{"compound": "O'3-sodium nickelate", "method": "GGA-PBE", "lattice parameter a [Å]": 5.463, "b [Å]": 2.865, "lattice constant c [Å]": 5.615, "mass per unit volume [g cm⁻³]": 4.608, "average nearest-neighbour interatomic distance [Å]": 2.024, "conventional unit cell angle β [deg]": 111.2, "experiment": "a = 5.321, b = 2.844, c = 5.582 Å (powder diffraction, on the paper's own axes), density = 4.72 g/cm³ (monoclinic low-temperature form)"}
{"compound": "ordered NaCl0.8Br0.2", "space_group": "R-3m", "method": "GGA-PBEsol", "lattice parameter a [Å]": 4.013, "lattice constant c [Å]": 49.17, "mass per unit volume [g cm⁻³]": 2.445, "average nearest-neighbour interatomic distance [Å]": 2.828, "shortest center-to-vertex distance in the Br coordination polyhedron [Å]": 2.922, "first-shell Br bond distance (max.) [Å]": 2.922}
{"compound": "HgSe3Zn2", "space_group": "Immm", "method": "GGA-PBEsol", "lattice parameter a [Å]": 3.813, "b [Å]": 5.406, "lattice constant c [Å]": 11.61, "mass per unit volume [g cm⁻³]": 7.884, "average nearest-neighbour interatomic distance [Å]": 2.626}
{"compound": "ordered ZnS0.875Se0.125", "space_group": "P3m1", "method": "GGA-PBE", "lattice parameter a [Å]": 3.873, "lattice constant c [Å]": 25.34, "mass per unit volume [g cm⁻³]": 4.170, "average nearest-neighbour interatomic distance [Å]": 2.363}
{"compound": "Mo2SSe3", "space_group": "P-6m2", "method": "PBE+D3(BJ)", "lattice parameter a [Å]": 3.244, "lattice constant c [Å]": 25.13, "mass per unit volume [g cm⁻³]": 6.681, "average nearest-neighbour interatomic distance [Å]": 2.486, "shortest center-to-vertex distance in the Mo coordination polyhedron [Å]": 2.413, "first-shell Mo bond distance (max.) [Å]": 2.529}
{"compound": "Er2SmFe2In4", "space_group": "P-1", "method": "GGA-PBE", "lattice parameter a [Å]": 5.617, "b [Å]": 5.620, "lattice constant c [Å]": 14.41}
{"compound": "MoS3Se3W2", "space_group": "Cm", "system": "(001) in-plane biaxial strain of +1.6%", "method": "PBE+D3(BJ)", "lattice parameter a [Å]": 12.79, "b [Å]": 3.270, "lattice constant c [Å]": 9.727, "mass per unit volume [g cm⁻³]": 7.690, "average nearest-neighbour interatomic distance [Å]": 2.444, "shortest center-to-vertex distance in the Se coordination polyhedron [Å]": 2.531}
{"compound": "wurtzite indium(III) antimonide", "space_group": "P63mc", "system": "(11-20) in-plane biaxial strain of +1%", "method": "GGA-PBE", "lattice parameter a [Å]": 4.708, "lattice constant c [Å]": 7.777, "mass per unit volume [g cm⁻³]": 5.308, "average nearest-neighbour interatomic distance [Å]": 2.879, "shortest center-to-vertex distance in the Sb coordination polyhedron [Å]": 2.879, "first-shell Sb bond distance (max.) [Å]": 2.900, "experiment": "InSb (P63mc): a = 4.571, c = 7.522 Å (nanostructure, X-ray diffraction); unstrained InSb (F-43m): density = 5.77 g/cm³ (300 K)"}
{"compound": "ordered Cd0.5Zn0.5S0.5Se0.5", "space_group": "Pmm2", "system": "-1.6% uniaxial strain parallel to [001]", "method": "GGA-PBE", "lattice parameter a [Å]": 4.100, "b [Å]": 4.151, "lattice constant c [Å]": 5.791, "mass per unit volume [g cm⁻³]": 4.866, "average nearest-neighbour interatomic distance [Å]": 2.461, "shortest center-to-vertex distance in the Se coordination polyhedron [Å]": 2.484}
{"compound": "antimony(III) sulfide", "space_group": "Pnma", "system": "-1.5% uniaxial strain parallel to [010]", "method": "PBE+D3(BJ)", "lattice parameter a [Å]": 11.22, "b [Å]": 3.788, "lattice constant c [Å]": 10.99, "mass per unit volume [g cm⁻³]": 4.827, "average nearest-neighbour interatomic distance [Å]": 2.540, "shortest center-to-vertex distance in the S coordination polyhedron [Å]": 2.503, "experiment": "Sb2S3 (Pnma): a = 11.311, b = 3.839, c = 11.223 Å (diffraction, on the paper's own axes); unstrained Sb2S3 (black, Pnma): density = 4.6 g/cm³ (298 K)"}
{"compound": "crednerite CuMnO2", "system": "-1.5% uniaxial strain parallel to [010]", "method": "GGA-PBEsol", "lattice parameter a [Å]": 5.547, "b [Å]": 2.832, "lattice constant c [Å]": 5.858, "mass per unit volume [g cm⁻³]": 5.584, "average nearest-neighbour interatomic distance [Å]": 1.846, "shortest center-to-vertex distance in the O coordination polyhedron [Å]": 1.821, "experiment": "CuMnO2 (C2/m): a = 5.592, b = 2.883, c = 5.892 Å (on the paper's own axes); unstrained CuMnO2 (crednerite, C2/m): density = 5.3 g/cm³"}
{"compound": "BaGeMn", "space_group": "P4/nmm", "method": "GGA-PBE", "lattice parameter a [Å]": 4.329, "lattice constant c [Å]": 9.469, "mass per unit volume [g cm⁻³]": 4.957, "average nearest-neighbour interatomic distance [Å]": 2.825, "shortest center-to-vertex distance in the Mn coordination polyhedron [Å]": 2.558, "first-shell Mn bond distance (max.) [Å]": 2.558, "experiment": "a = 4.5, c = 7.92 Å (diffraction)"}
{"compound": "Mg3ZnO4", "space_group": "Cm", "method": "GGA-PBE", "lattice parameter a [Å]": 11.82, "b [Å]": 3.307, "lattice constant c [Å]": 5.707, "mass per unit volume [g cm⁻³]": 3.439, "average nearest-neighbour interatomic distance [Å]": 1.988, "conventional unit cell angle β [deg]": 118.9}
{"compound": "In2TeS", "space_group": "Ima2", "method": "GGA-PBE", "lattice parameter a [Å]": 6.880, "b [Å]": 8.442, "lattice constant c [Å]": 8.316, "mass per unit volume [g cm⁻³]": 5.353, "average nearest-neighbour interatomic distance [Å]": 2.828, "shortest center-to-vertex distance in the Te coordination polyhedron [Å]": 2.841}
{"compound": "B2CGePb", "space_group": "Ima2", "method": "GGA-PBEsol", "lattice parameter a [Å]": 8.712, "b [Å]": 6.452, "lattice constant c [Å]": 5.591, "mass per unit volume [g cm⁻³]": 6.625, "average nearest-neighbour interatomic distance [Å]": 1.896, "shortest center-to-vertex distance in the Ge coordination polyhedron [Å]": 1.983}
{"compound": "Ba2LaNbO6", "space_group": "C2/m", "system": "-0.75% biaxial strain in the (010) plane", "method": "r²SCAN", "lattice parameter a [Å]": 10.45, "b [Å]": 6.129, "lattice constant c [Å]": 6.122, "mass per unit volume [g cm⁻³]": 6.242, "average nearest-neighbour interatomic distance [Å]": 2.171, "shortest center-to-vertex distance in the La coordination polyhedron [Å]": 2.370}
{"compound": "ordered Zr0.5Ti0.5Si", "space_group": "P21/m", "system": "(100) in-plane biaxial strain of -4.5%", "method": "GGA-PBEsol", "lattice parameter a [Å]": 5.274, "b [Å]": 3.531, "lattice constant c [Å]": 6.432, "mass per unit volume [g cm⁻³]": 5.416, "average nearest-neighbour interatomic distance [Å]": 2.465, "shortest center-to-vertex distance in the Si coordination polyhedron [Å]": 2.361}
{"compound": "F6IrLi", "space_group": "R-3", "method": "GGA-PBEsol", "remark": "doubtful", "lattice parameter a [Å]": 5.079, "experiment": "a = 5.061, c = 13.626 Å (299 K, synchrotron powder XRD)"}
{"compound": "ordered ZrSi0.5Ge0.5O4", "space_group": "Pmmm", "system": "(010) in-plane biaxial strain of -0.5%", "method": "GGA-PBEsol", "lattice parameter a [Å]": 3.007, "b [Å]": 6.522, "lattice constant c [Å]": 6.605, "mass per unit volume [g cm⁻³]": 5.271, "average nearest-neighbour interatomic distance [Å]": 1.917, "shortest center-to-vertex distance in the Zr coordination polyhedron [Å]": 1.993}
{"compound": "Cu6GaSn", "space_group": "Pmm2", "method": "GGA-PBEsol", "lattice parameter a [Å]": 4.240, "b [Å]": 5.339, "lattice constant c [Å]": 4.577, "mass per unit volume [g cm⁻³]": 9.129, "average nearest-neighbour interatomic distance [Å]": 2.566, "shortest center-to-vertex distance in the Sn coordination polyhedron [Å]": 2.662}
{"compound": "WSSe", "space_group": "P-6m2", "method": "PBE+D3(BJ)", "lattice parameter a [Å]": 3.212, "lattice constant c [Å]": 12.45, "mass per unit volume [g cm⁻³]": 8.800, "average nearest-neighbour interatomic distance [Å]": 2.472}
{"compound": "HfNb2O9Pb3", "space_group": "Cmmm", "system": "(001) in-plane biaxial strain of -1%", "method": "GGA-PBEsol", "lattice parameter a [Å]": 5.709, "b [Å]": 16.99, "lattice constant c [Å]": 4.085, "mass per unit volume [g cm⁻³]": 9.469, "average nearest-neighbour interatomic distance [Å]": 2.170, "shortest center-to-vertex distance in the Pb coordination polyhedron [Å]": 2.789}
{"compound": "NbO6Sr2Ti", "space_group": "P4/mmm", "system": "at p = 6 GPa", "method": "GGA-PBEsol", "lattice parameter a [Å]": 3.924, "lattice constant c [Å]": 7.834, "mass per unit volume [g cm⁻³]": 5.672, "average nearest-neighbour interatomic distance [Å]": 2.102, "shortest center-to-vertex distance in the Ti coordination polyhedron [Å]": 1.942, "first-shell Ti bond distance (max.) [Å]": 1.962}
{"compound": "IrO2", "space_group": "P42/mnm", "system": "at 8 GPa", "method": "GGA-PBEsol", "lattice parameter a [Å]": 4.437, "lattice constant c [Å]": 3.151, "mass per unit volume [g cm⁻³]": 12.00, "average nearest-neighbour interatomic distance [Å]": 1.940, "shortest center-to-vertex distance in the Ir coordination polyhedron [Å]": 1.940, "first-shell Ir bond distance (max.) [Å]": 1.979, "experiment": "IrO2 (rutile, P42/mnm) at ambient pressure: a = 4.51, c = 3.15 Å; IrO2 (tetragonal, P42/mnm) at ambient pressure: density = 11.7 g/cm³ (298 K)"}